First-principles data

Formula  Space group  Case  Method  Remark  Result  expt.
CuNCO  Cm  +3.6% uniaxial deformation along [010], cell otherwise fixed  WC  -  tension-positive uniaxial stress 1.492 GPa  -
iridium trioxide (IrO3)  R-3c  biaxially strained by -1% in the (11-20) plane  DFT-r2SCAN  -  calculated bandgap 0.0 eV  -
ZnS  P63mc  +2.25% uniaxial strain along [1-100]  PET-MAD-S 1.6 (machine-learned potential)  -  atomic volume 20 Å³/atom  unstrained ZnS (16-layer polytype, P63mc): volume 19.78 Å³/atom (diffraction)
Si3CO8  C2  -  DFT-PBEsol  -  ΔH_f -2.3 eV per atom  -
spinel zinc gallate  -  biaxially strained by +1.5% in the (001) plane  DFT-HSE06  doubtful  directional harmonic mean hole mass ⟨1/m_h*⟩⁻¹ 1.502 m₀  -
TaFeRh6  P4/mmm  -  DFT-r2SCAN  -  net spin moment 0.5 μB per atom  -
TiW2Mn  P4/nmm  biaxially strained by +1.2% in the (001) plane  DFT-r2SCAN  -  (001) out-of-plane strain -0.902 %  -
KCO2H  Cmcm  +1% biaxial strain in the (100) plane  DFT-PBEsol  -  atomic volume 14 Å³/atom  -
In3Sb2As  I4/mmm  +1.6% uniaxial deformation along [110]  DFT-r2SCAN  -  near-Fermi-level density of states (DOS, window half-width ≈ 0.2 eV) 0.555 states/eV per atom; energy relative to the unstrained structure 2.211 meV per atom; tension-positive uniaxial stress 1.653 GPa  -
LaScOSe2  P4/nmm  -  DFT-r2SCAN  -  atomic volume 22 Å³/atom  -
Sn5Ge3O8  P4mm  +1.2% biaxial strain in the (001) plane  HSE06@PBE  -  calculated bandgap 1.2 eV  -
HgZn3S2Se2  Pmm2  -  DFT-HSE06  -  Debye temperature derived from elastic moduli 256.2 K  -
YLuCu2In4  Amm2  -  DFT-HSE06  -  near-Fermi-level density of states (DOS, window half-width ≈ 0.2 eV) 0.350 states/eV per atom  -
Pd7Cu  I4/mmm  -  DFT-PBEsol  -  frequency of the lowest Γ-point optical mode (negative values denote imaginary frequencies) 104.0 cm-1  -
PbZnS2  P4/mmm  -  DFT-HSE06  -  calculated bandgap 0.0 eV  -
Ti4Ir2Co4NiPtAl4  I-42m  -2% uniaxial deformation along [001]  DFT-r2SCAN  -  net spin moment 0.4 μB per atom  -
Fe7Co  Pmmm  -  PBEsol+DMFT  -  maximum dynamically screened moment of a d shell in the paramagnetic state 2.161 Bohr magnetons; max. d-shell μ_inst 2.543 Bohr magnetons  -
C8H18N2Te4  C2/m  -  revTPSS  -  calculated smallest direct gap 1.151 eV  -
ZrHfSi  I4/mmm  -  TM  -  ΔH_f -0.8 eV per atom  -
Nb2Ti3V4  P-3m1  -  DFT-r2SCAN  -  atomic volume 16 Å³/atom  -
CaSeF  C2/m  -  DFT-HSE06  -  ΔH_f -2.6 eV per atom  -
Sc3Sb2Se  Immm  -  DFT-r2SCAN  -  a 4.049 Å; b-axis lattice constant 5.773 Å; cell length c 12.21 Å; D_calc 5.324 g/cm^3; average nearest-neighbour interatomic distance 2.848 Å  -
MgO4  P2/m  -  DFT-PBEsol  without LO-TO splitting  highest optical phonon frequency at Γ 1514 cm-1  -
Rb2Sb2SSe3  P1  -  DFT-PBEsol  -  CBM effective mass 0.47 m₀  -
Rh6CuNiAl4  I4/mmm  biaxially strained by +2.4% in the (001) plane  DFT-PBEsol  doubtful  energy relative to the unstrained structure 13.62 meV per atom  -
Hf2Ti2N  Cmmm  -  DFT-r2SCAN  -  K_0 152 GPa  -
RbCu2Zn2As3  P-4m2  -  AM05  -  atomic volume 20 Å³/atom  -
TiSnS2Se2  C2/m  -  DFT-HSE06  doubtful: it includes the strain energy of another functional's geometry  ΔH_f -0.8 eV per atom  -
Cs2LiFeC6N6  Fm-3m  -  DFT-PBEsol  -  near-Fermi-level density of states (DOS, window half-width ≈ 0.4 eV) 0.260 states/eV per atom; spin polarization near the Fermi level -91.90 %; largest atomic spin magnetic moment 0.866 Bohr magnetons  -
ordered GaAs0.375Sb0.625  R3m  -  DFT-PBEsol  -  atomic volume 26 Å³/atom  -
Ti12CO3N2  Cmm2  at 10 GPa  r²SCAN+rVV10  -  atomic volume 12 Å³/atom  -
AuHg2GaTe4  I-42m  -  PET-OMat-S (machine-learned potential)  -  atomic volume 34 Å³/atom  -